First-principles data

PBEsol predicts that alpha-GdB₃O₆ has a magnetic moment of 0.70 μ_B/atom.
PBE predicts that FeMnSc₂O₆ [R3, No. 146] has a magnetic moment of 0.10 μ_B/atom.
PBEsol predicts that RuNi₃ [R-3m, No. 166] has a magnetic moment of 0.27 μ_B/atom.
In experiments on FeNi (alloy, Fm-3m), the saturation moment per atom is 1.64 μB (magnetic induction). PBE gives FeNi [P2/m, No. 10] a magnetic moment of 1.63 μ_B/atom.
r2SCAN gives La2RuAlO6 [R-3] (-1% uniaxial strain along [0001]) a magnetic moment of 0.10 μ_B/atom.
r2SCAN gives RuHfBa₂O₆ [P4/mmm, No. 123] (biaxial ε∥ = -0.8%, (001) plane) (remark: not the ground state) a magnetic moment of 0.20 μ_B/atom.
r2SCAN gives TiP [P6₃/mmc, No. 194] a magnetic moment of 0.20 μ_B/atom.
PBE gives V₂CaBaO₆ [P4/mmm, No. 123] (remark: doubtful) a magnetic moment of 0.07 μ_B/atom.
PBEsol predicts that NiPtFe₆ [P4/mmm, No. 123] has a magnetic moment of 2.12 μ_B/atom.
r2SCAN predicts that V₂SbO₅ [I4₁/amd, No. 141] has a magnetic moment of 0.54 μ_B/atom.
PBE gives Sr2HfRuO6 [P4/mmm] a magnetic moment of 0.20 μ_B/atom.
r2SCAN gives V₂Li₃NaF₁₂ [P1, No. 1] a magnetic moment of 0.11 μ_B/atom.
PBE+D3(BJ) predicts that VWS₂Se₂ [P3m1, No. 156] ((0001) plane strained biaxially by +3%, remaining dimensions unchanged) has a magnetic moment of 0.13 μ_B/atom.
r2SCAN gives Fe₂Te₃O₈ [C2/c, No. 15] a magnetic moment of 0.00 μ_B/atom.
LDA gives CrSe₂ [P-3m1, No. 164] (biaxial ε∥ = +1.5%, (0001) plane) a magnetic moment of 0.73 μ_B/atom.
PBE predicts that HfCoNiSi2 [I-4m2] (+3% uniaxial strain along [001]) has a magnetic moment of 0.11 μ_B/atom.
r2SCAN gives PbVCSn [P3m1, No. 156] (using the PbSiCSn cell parameters) a magnetic moment of 0.56 μ_B/atom.
PBE predicts that PtCo₂Fe₃ [P-3m1, No. 164] (using the Fe₃Co₂Ni cell parameters) has a magnetic moment of 2.01 μ_B/atom.
r2SCAN predicts that Cr₂Na₆O₇ [Pc, No. 7] has a magnetic moment of 0.27 μ_B/atom.
r²SCAN+rVV10 gives MoCrC₂ [R-3m, No. 166] a magnetic moment of 0.46 μ_B/atom.
PW91 predicts that CoFeMo₄B₄ [P4/m, No. 83] (biaxial ε∥ = -1%, (110) plane) has a magnetic moment of 0.20 μ_B/atom.
PBE+U predicts that Mn2Zn2OF6 [Fd-3m] has a magnetic moment of 0.00 μ_B/atom.
HSE03 gives TaRuO₄ [Cmmm, No. 65] a magnetic moment of 0.17 μ_B/atom.
MS2 predicts that a sheet of VSe2 has a magnetic moment of 0.36 μ_B/atom.
AM05 gives Mn₂Th [P6₃/mmc, No. 194] (ferromagnetically ordered) a magnetic moment of 0.94 μ_B/atom.
PBEsol predicts that TiF [P6₃mc, No. 186] (at 10 GPa) has a magnetic moment of 0.38 μ_B/atom.
PBE gives V10CoBiSb4 [I422] a magnetic moment of 0.02 μ_B/atom.
LDA predicts that ReVS₄ [P-6m2, No. 187] (using the WReS₄ cell parameters) has a magnetic moment of 0.00 μ_B/atom.
SCAN predicts that Ga₂Er [P6/mmm, No. 191] (biaxial ε∥ = -1%, (10-10) plane) has a magnetic moment of 0.97 μ_B/atom.
PBE gives Ga₁₆Ni₇V₆ [Fm-3m, No. 225] a magnetic moment of 0.26 μ_B/atom.
PBEsol predicts that LuNi5 [P6/mmm] has a magnetic moment of 0.22 μ_B/atom.
RPBE predicts that Cr₂CuScS₄ [P4/mmm, No. 123] has a magnetic moment of 0.00 μ_B/atom.